Simulation summary

With PET-OMAD-S+D3(BJ) (machine-learned potential), we obtain for HfPt2S2Se4 (Cm) (remark: doubtful: it relaxed to a cell whose proportions differ from the given one's by over 8%) a wavenumber of the lowest-lying optical phonon at the Brillouin zone centre (negative if imaginary) of 35.58 cm-1.
Calculations on Hg3S2Se (Imm2) with Stillinger-Weber (force field) yield a wavenumber of the lowest-lying optical phonon at the Brillouin zone centre (negative if imaginary) of 59.60 cm-1.
With rVV10, we obtain for GeP (R3m) an atomic volume of 23 A^3/atom. In the lab, GeP (C2/m) shows a volume of 20.75 Å³/atom (90 K, diffraction).
With DFT (r2SCAN), we obtain for Ag3Si (Cmmm) (remark: doubtful) a unit-cell edge length c of 2.859 Å.